First-principles data

Formula, Space group, Functional, Remark, Result, experiment
K2Pd(OH)6, R-3, r2SCAN, -, "electrons per atom (filled shells, H 1s) 0.3; band centre from the valence band top (filled shells, H 1s) -5.55 eV", -
Sc5MnPt6, Immm, r2SCAN, -, "sizes of spin moments (with spin-orbit coupling, Mn) 4.30 μB", -
V5TcSi2, P-4m2, r2SCAN, -, absorption of a small sphere in water (400 to 700 nm) 8.9 μm²/μm³; absorption of a small sphere in water (700 to 1350 nm) 3.2 μm²/μm³, -
Ag2TeSeS2, Cmc21, r²SCAN+rVV10, -, calculated least direct gap 1.56 eV; calculated band gap with spin-orbit coupling 1.28 eV, -
LaMg2Zn, Cmcm, r2SCAN, -, reflectance (450 nm) 73 %; reflectance (550 nm) 72 %; reflectance (633 nm) 69 %; reflectance (650 nm) 68 %, -
Ba2MgF6, P-3m1, r²SCAN + spin-orbit coupling, -, r2SCAN gap with the coupling 8.20 eV, -
Bi2MgO4, C2/m, r2SCAN, -, electron density of states mass 0.54 m_e; effective density of conduction states at 300 K 1e+19 per cm³; distance to the next conduction band 1.88 eV; hole mass 1.7 m_e; hole density of states mass 3.0 m_e; effective density of valence states at 300 K 1.3e+20 per cm³, -
Rh2Se3, P-31c, r2SCAN, -, plasma frequency 1.40 eV; rms Fermi velocity 2.27 ×10⁵ m/s; resistivity times mean free path 63.8 ×10⁻¹⁶ Ω m²; lowest plasma frequency 1.21 eV; highest plasma frequency 1.71 eV; resistivity times mean free path along best axis 47.8 ×10⁻¹⁶ Ω m², -
NdTbO2(CN2), P3m1, r²SCAN shifted to the HSE06 gap, -, refractive index at long wavelengths 1.96; electronic permittivity 3.85; refractive index at 589 nm 2.00; birefringence at long wavelengths 0.308; birefringence at 589 nm 0.337; Abbe number 36, -
MgZnO2, P3m1, r²SCAN shifted to the HSE06 gap, -, onset of direct absorption at 1 per μm 3.61 eV; calculated onset above band gap 0.02 eV; onset of direct absorption at 10 per μm 4.32 eV; direct absorption at 589 nm 0.00 per μm; efficiency of an ideal solar cell 0.5 μm thick by direct absorption 0.8 %, -
Rb2Ga2O(BO3)2, P21/c, r2SCAN, -, mean Bader charge (Rb) 0.88 e; mean Bader charge (Ga) 1.97 e; mean Bader charge (B) 2.41 e; mean Bader charge (O) -1.50 e, -
Ag5Cr2Cl12, C2/m, r²SCAN+U, -, net magnetic moment 0.32 μB/atom, -
V4OF11, P1, r²SCAN+U, -, formation energy -3.12 eV/atom, -
RbB6, Pm-3m, r2SCAN, -, mean Bader basin volume (Rb) 19.8 Å³; mean Bader basin volume (B) 9.6 Å³, -
Ba2Au4Zn3In, P-4m2, r2SCAN, "metallic, and in good metals electrons carry most of the heat", bulk over shear modulus 4.69; longitudinal sound speed 2.91 km/s; transverse sound speed 1.19 km/s; mean sound speed 1.34 km/s; Debye temperature 139 K; minimum lattice thermal conductivity 0.36 W/(m K), -
Sr5Ti5O13, P-1, r²SCAN+U, -, "electrons per atom (filled shells, Ti 3d) 2.1; band centre from the valence band top (filled shells, Ti 3d) -4.88 eV; electrons per atom (filled shells, O 2p) 5.1; band centre from the valence band top (filled shells, O 2p) -5.14 eV", -
Y4BiTe3, Cmmm, r²SCAN+rVV10, -, "electrons per atom (filled shells, Y 4d) 2.2; electrons per atom (filled shells, Bi 6s) 1.6; band centre from the Fermi level (filled shells, Bi 6s) -11.68 eV; electrons per atom (filled shells, Bi 6p) 3.9; band centre from the Fermi level (filled shells, Bi 6p) -3.06 eV; electrons per atom (filled shells, Te 5s) 1.6", -
Y5RuAg2, Pbam, r2SCAN, -, mean Bader basin volume (Y) 18.8 Å³; mean Bader basin volume (Ru) 39.0 Å³; mean Bader basin volume (Ag) 35.9 Å³, -
AgBi6O4(PO4)4, P-1, r2SCAN, -, mean electron effective mass 13.00 m_e, -
MgRu2Al3, P4/mmm, r2SCAN, -, interband ε2 (3 eV) 17; interband ε2 (5 eV) 7.9, -
Hf4AlC2, Cmcm, r2SCAN, -, states at Fermi level with spin-orbit coupling 0.39 per eV per atom; cohesive energy with spin-orbit coupling 6.87 eV/atom, -
TiCu2, I4/mmm, r2SCAN, -, resistivity times mean free path along worst axis 48.7 ×10⁻¹⁶ Ω m², -
CsHgPo, Immm, r²SCAN+rVV10, -, formation energy -0.67 eV/atom, -
Hf4C2Sb, Cmcm, r2SCAN, -, mean Bader basin volume (Hf) 14.2 Å³; mean Bader basin volume (C) 15.2 Å³; mean Bader basin volume (Sb) 28.6 Å³, -
Cs2GeP2, Ibam, r²SCAN+rVV10, -, electron density of states mass 2.7 m_e; effective density of conduction states at 300 K 1.1e+20 per cm³; distance to the next conduction band 0.00 eV; hole mass 1.0 m_e; hole density of states mass 1.1 m_e; effective density of valence states at 300 K 2.8e+19 per cm³, -
CaCdF4, P4/mmm, r2SCAN, -, field gradient Vzz (F) -2.29 ×10²¹ V/m²; field gradient's asymmetry (F) 0.92, -
Mn2VI6, C2/m, r²SCAN+U+rVV10, -, net magnetic moment 0.00 μB/atom, -
C11H10N4O, Aea2, r²SCAN+rVV10, -, volume 8.8 Å³/atom, -
BaRu2Ga2C, P4/mmm, r2SCAN, -, interband ε2 (3 eV) 12; interband ε2 (5 eV) 5.7, -
Tm2O3, Ia-3, r2SCAN, -, bulk modulus 166 GPa, "bulk modulus = 149 GPa (cubic C-type, powder, high-pressure XRD)"
CaMg2Rh3O8, R3m, r2SCAN, -, net magnetic moment 0.00 μB/atom, -
Pd3Ag4Au4, Amm2, r2SCAN, -, resistivity times mean free path along worst axis 18.1 ×10⁻¹⁶ Ω m², -